How well do first-principles methods describe Zn2VO(PO4)2 (I4cm)?

Volume: lab: 12.85 Å³/atom (293 K, diffraction) | calculated: PBE+U 13.47 Å³/atom; r2SCAN+U 12.86 Å³/atom; r2SCAN+U+rVV10 12.67 Å³/atom
Lattice constant c: lab: 9.039 Å (293 K, diffraction); 9.038 Å (tetragonal, powder XRD) | calculated: PBE+U 9.212 Å
Lattice constant a: lab: 8.922 Å (tetragonal, powder XRD) | calculated: PBE+U 9.049 Å